antiperovskite SnMn3N (Pm-3m, #221) by DFT (r2SCAN) => density of electronic states g(E) within roughly 0.4 eV on either side of the Fermi level 0.698 states/eV per atom, spin polarisation near the Fermi level -56.68 %, maximum atom-resolved spin moment 3.321 μ_B; vs expt.: ordered moment = 2.5 μB (powder, for Mn, 250 K, neutron diffraction)
HgCu2CdBa (F222, #22) by DFT (LDA) => density of electronic states g(E) within roughly 0.4 eV on either side of the Fermi level 0.503 states/eV per atom
WGeO4 (I41md) by DFT (LDA) => density of electronic states g(E) within roughly 0.4 eV on either side of the Fermi level 0.424 states/eV per atom
ordered YSi0.5Ge0.5 (Amm2, #38) by rev-vdW-DF2 => density of electronic states g(E) within roughly 0.4 eV on either side of the Fermi level 0.534 states/eV per atom
PtPdSb2 (P-3m1, #164) by DFT (r2SCAN) => density of electronic states g(E) within roughly 0.4 eV on either side of the Fermi level 0.463 states/eV per atom, frequency of the highest optical mode at Γ in the computed cell 182.1 cm⁻¹
InGa2P2Sb (Cm) by r2SCAN+rVV10+SOC => density of electronic states g(E) within roughly 0.4 eV on either side of the Fermi level 0.046 states/eV per atom
TaNbCo6Al4 (I4/mmm), -1.5% biaxial strain in the (001) plane by mBEEF => density of electronic states g(E) within roughly 0.4 eV on either side of the Fermi level 0.451 states/eV per atom
Ga2B2N2SbAs (Cm, #8) by DFT-PBEsol => density of electronic states g(E) within roughly 0.4 eV on either side of the Fermi level 0.088 states/eV per atom, VRH shear modulus G 78.38 GPa, Young's modulus (Voigt–Reuss–Hill average) 194.5 GPa, frequency of the highest optical mode at Γ in the computed cell 842.9 cm⁻¹, mixing energy relative to GaBNSb and GaBNAs in the P3m1 structure 20.10 meV atom⁻¹, VRH Poisson's ratio 0.241
MnGa4 (Im-3m), at 8 GPa by vdW-DF2 => density of electronic states g(E) within roughly 0.4 eV on either side of the Fermi level 0.392 states/eV per atom, maximum atom-resolved spin moment 1.267 μ_B; vs expt.: MnGa4 (cubic PtHg4 type, Im-3m) at ambient pressure: ordered moment = 0.8 μB (for Mn, 1.5 K, neutron powder diffraction)
Ti3SiN2 (P6_3/mmc, #194), on the lattice of Ti3GeN2 by optB88-vdW => density of electronic states g(E) within roughly 0.4 eV on either side of the Fermi level 0.435 states/eV per atom
K2In2PbSn (P4mm) by r2SCAN+rVV10 (remark: doubtful) => density of electronic states g(E) within roughly 0.4 eV on either side of the Fermi level 0.212 states/eV per atom
In2ZnY (C2/m, #12) by r2SCAN+D3(BJ)-ATM => density of electronic states g(E) within roughly 0.4 eV on either side of the Fermi level 0.320 states/eV per atom
In2VNb5 (I4/mmm, #139) by DFT (LDA) => density of electronic states g(E) within roughly 0.4 eV on either side of the Fermi level 0.663 states/eV per atom, mixing energy relative to Nb3In and V3In in the P4/mmm structure 37.32 meV atom⁻¹
Pb6S5 (C2/m, #12), -1% biaxial strain in the (001) plane by DFT (r2SCAN) => density of electronic states g(E) within roughly 0.4 eV on either side of the Fermi level 0.154 states/eV per atom, strain energy per atom 0.850 meV atom⁻¹, mean in-plane stress (negative in compression) -0.482 GPa
PdCaBr5 (C2/c, #15) by DFT-PBEsol => density of electronic states g(E) within roughly 0.4 eV on either side of the Fermi level 0.140 states/eV per atom
Ir5Co3Nb4 (P2/m, #10) by optB88-vdW => density of electronic states g(E) within roughly 0.4 eV on either side of the Fermi level 1.348 states/eV per atom, spin polarisation near the Fermi level -4.47 %, maximum atom-resolved spin moment 0.346 μ_B